{"compound": "Gd3WO9B", "space_group": "P6_3, No. 173", "method": "HSE06, on the structure from r2SCAN", "optical dielectric constant ε∞ calculated with HSE06": 3.99}
{"compound": "calcium molybdenum oxide (Ca2MoO5)", "space_group": "C2, No. 5", "method": "r2SCANh", "remark": "without LO-TO splitting", "highest phonon wavenumber at q = 0 (without LO–TO splitting) [cm^-1]": 839}
{"compound": "Sc3AgS", "space_group": "Cmcm", "method": "DFT (r2SCAN)", "density ρ [g/cm3]": 4.43, "energy above the lowest-energy combination of other phases [meV atom⁻¹]": 20, "cohesive energy per atom [eV atom⁻¹]": 4.53, "electronic density of states at the Fermi level N(EF) [per eV per atom]": 0.90}
{"compound": "manganese cobalt boride (MnCoB3)", "space_group": "Cmcm, No. 63", "method": "DFT (r2SCAN)", "formation enthalpy [eV atom⁻¹]": -0.3}
{"compound": "BaZrTe3", "space_group": "Pnma", "system": "temperature: 300, grain: 20", "method": "Boltzmann equation in PET-MAD, on a structure that the potential relaxed and DFT didn't", "mean lattice thermal conductivity κL at 300 K (BTE, machine learning potential) [W/(m K)]": 0.99, "largest eigenvalue of the κl tensor at 300 K (MLIP + BTE) [W/(m K)]": 1.18, "lattice thermal conductivity along the least conductive direction at 300 K (BTE, machine-learned potential) [W/(m K)]": 0.80, "κL,max/κL,min at 300 K (MLIP, BTE)": 1.47, "mean lattice contribution to the thermal conductivity at 300 K with all elements monoisotopic (Boltzmann equation, machine-learnt potential) [W/(m K)]": 1.00, "average phonon linewidth as a percentage of frequency at 300 K from a BTE calculation with a machine learning potential (MLP) [%]": 4.66}
{"compound": "zirconium gallium nitride (Zr2GaN)", "space_group": "P6_3/mmc, No. 194", "method": "DFT (r2SCAN)", "volume per atom [Å^3/atom]": 16}
{"compound": "copper gallium tin sulfide (CuGaSnS4)", "space_group": "Imma, No. 74", "system": "temperature: 300, mass of: Ga, mass: 192.2", "method": "Boltzmann equation in r2SCAN+rVV10, with Ga's mass set to 192.2", "directionally averaged κL at 300 K from the r2SCAN phonon BTE with one element's mass altered [W/(m K)]": 3.99, "maximum directional κL at 300 K from the r2SCAN phonon Boltzmann transport equation with one element's mass modified [W/(m K)]": 4.06, "lattice thermal conductivity along the least conductive direction at 300 K (BTE, r2SCAN, one element's atomic mass modified) [W/(m K)]": 3.89, "lattice thermal conductivity anisotropy κ_max/κ_min at 300 K with one element's mass changed (BTE, r2SCAN)": 1.04, "κ_lat (avg., isotopically pure, 300 K, r2SCAN-BTE, mass of one element modified) [W/(m K)]": 4.02, "mean relative phonon linewidth at 300 K (BTE, r2SCAN, one element's mass changed) [%]": 2.81}
{"compound": "intermetallic Hf2Sn", "space_group": "Pnma, No. 62", "system": "(101) facet", "method": "r2SCAN+rVV10", "work function [eV]": 4.2}
{"compound": "Ga2TeSe2", "space_group": "I4_1md, No. 109", "method": "DFT (r2SCAN)", "volume per atom [Å^3/atom]": 29, "observed": "volume = 28.26 Å³/atom (diffraction)"}
{"compound": "Heusler GaMnRu2", "space_group": "Fm-3m, No. 225", "method": "DFT (r2SCAN)", "volume per atom [Å^3/atom]": 13}
{"compound": "intermetallic Ba5Al9", "space_group": "R-3m, No. 166", "system": "(10-11) facet", "method": "DFT (r2SCAN)", "remark": "perhaps lowered by a distortion", "specific surface energy [J m-2]": 0.6}
{"compound": "gallium aluminum nitride (Ga2AlN3)", "space_group": "Cmc2_1, No. 36", "system": "temperature: 300, grain: 20, mass of: Al, mass: 69.7", "method": "Boltzmann equation in r2SCAN, with Al's mass set to 69.7", "mean LTC at 300 K and 20 nm grain size from BTE calculations with the r2SCAN meta-GGA after changing one element's atomic mass [W/(m K)]": 18.28}
{"compound": "antimony triselenide (Sb2Se3)", "space_group": "Pnma, No. 62", "method": "HSE06+D3", "total magnetic moment per atom [μ_B/atom]": 0.0}
{"compound": "Ti4CN", "space_group": "P2_1/c, No. 14", "system": "(001) facet", "method": "DFT (r2SCAN)", "specific surface energy [J m-2]": 2.8}
{"compound": "barium nickel oxide (Ba3NiO4)", "space_group": "R-3c, No. 167", "method": "harmonic phonons (r2SCAN, with PBEsol+U's Born charges)", "r2SCAN wavenumber of the lowest Γ-point optical phonon (negative when imaginary) [cm^-1]": -417, "highest Γ-point phonon frequency without LO-TO splitting (r2SCAN) [cm^-1]": 607, "min. cell-doubling phonon freq. (r2SCAN, imaginary as negative) [cm^-1]": -385, "wavenumber of the largest imaginary mode at the r²SCAN level (written as negative, 0 if absent) [cm^-1]": -417, "highest frequency in the r²SCAN phonon dispersion [cm^-1]": 626}
{"compound": "yttrium ruthenium germanide (Y3RuGe2)", "space_group": "Pnma, No. 62", "system": "(201) facet", "method": "DFT (r2SCAN)", "work function [eV]": 3.6}
{"compound": "K2PaF7", "space_group": "C2/c", "system": "(001) surface", "method": "DFT (r2SCAN)", "ionization potential [eV]": 9.4}
{"compound": "Au2Se3O10", "space_group": "Cmc2_1, No. 36", "method": "hybrid DFT (HSE06)", "computed min. direct gap [eV]": 2.81}
{"compound": "Nb4RbO5F", "space_group": "P4/mmm, No. 123", "method": "DFT (r2SCAN)", "volume per atom [Å^3/atom]": 13}
{"compound": "intermetallic Hg7Sn", "space_group": "P-6m2, No. 187", "method": "r2SCAN+rVV10", "volume per atom [Å^3/atom]": 25}
{"compound": "TaSb3O7", "space_group": "P1", "method": "r2SCAN+rVV10", "formation enthalpy [eV atom⁻¹]": -1.9}
{"compound": "SnZnAg2TeS3", "space_group": "P1, No. 1", "method": "hybrid DFT (HSE06)", "formation enthalpy [eV atom⁻¹]": -0.4}
{"compound": "Au4SiO4", "space_group": "P4_2/n, No. 86", "method": "DFT (r2SCAN)", "lattice thermal conductivity along the a axis at 300 K from the Boltzmann transport equation with r2SCAN [W/(m K)]": 3.33, "lattice contribution to the thermal conductivity along b at 300 K (Boltzmann transport, r2SCAN meta-GGA) [W/(m K)]": 3.33, "phonon thermal conductivity along the c axis at 300 K from r2SCAN Boltzmann transport calculations [W/(m K)]": 2.68, "phonon mean-free-path at a normalised accumulated thermal conductivity of 0.5 at 300 K (Peierls–Boltzmann equation, r²SCAN) [nm]": 40.3, "r2SCAN-BTE orientationally averaged lattice thermal conductivity at 300 K in the isotopically pure limit [W/(m K)]": 3.11, "relative weight of four-phonon processes in the scattering of heat-conducting phonons at 300 K (r2SCAN Boltzmann transport) [%]": 11.8}
{"compound": "Mg5CdS6", "space_group": "C2/m", "method": "HSE06, with r2SCAN's spin-orbit correction", "computed energy gap of the photodiode's absorbing layer [eV]": 3.07}
{"compound": "CaSn2Sb2", "space_group": "Cmcm", "method": "r2SCAN+rVV10", "bulk modulus B [GPa]": 37}
{"compound": "In2ZnTeSe3", "space_group": "P2/m, No. 10", "method": "HSE06, with r2SCAN's spin-orbit correction", "computed energy gap of the photodiode's absorbing layer [eV]": 1.30}
{"compound": "intermetallic Ba3Ag2", "space_group": "I4/mmm, No. 139", "method": "r2SCAN+rVV10", "volume per atom [Å^3/atom]": 39}
{"compound": "HgBi2", "space_group": "P-3m1", "method": "Meep, on r2SCAN", "extinction ratio of the wire-grid polariser at a wavelength of 365 nm [dB]": 24.6, "WGP transmission T (λ = 365 nm) [%]": 80}
{"compound": "yttrium chromium oxide (Y2Cr2O7)", "space_group": "I4_1/a, No. 88", "method": "r2SCAN+U", "total magnetic moment per atom [μ_B/atom]": 0.4}
{"compound": "OsIr3", "space_group": "Pm-3m", "system": "(111) surface", "method": "DFT (r2SCAN)", "work function [eV]": 5.4}
{"compound": "AgGa5S8", "space_group": "P-4", "method": "hybrid DFT (HSE06)", "computed min. direct gap [eV]": 2.15, "computed band gap with SOC [eV]": 2.12, "density ρ [g/cm3]": 3.90, "energy above the lowest-energy combination of other phases [meV atom⁻¹]": 25}
{"compound": "Rh3CdB", "space_group": "Pm-3m", "method": "r2SCAN, quasi-harmonic to first order", "r2SCAN-calculated average linear thermal expansivity at T = 300 K [10⁻⁶/K]": 9.7, "average linear thermal expansion coefficient from 300 to 1000 K calculated with r2SCAN [10⁻⁶/K]": 10.6, "r2SCAN Grüneisen parameter γ at 300 K": 2.13, "(∂P/∂T)_V at 300 K (r2SCAN) [MPa/K]": 5.71}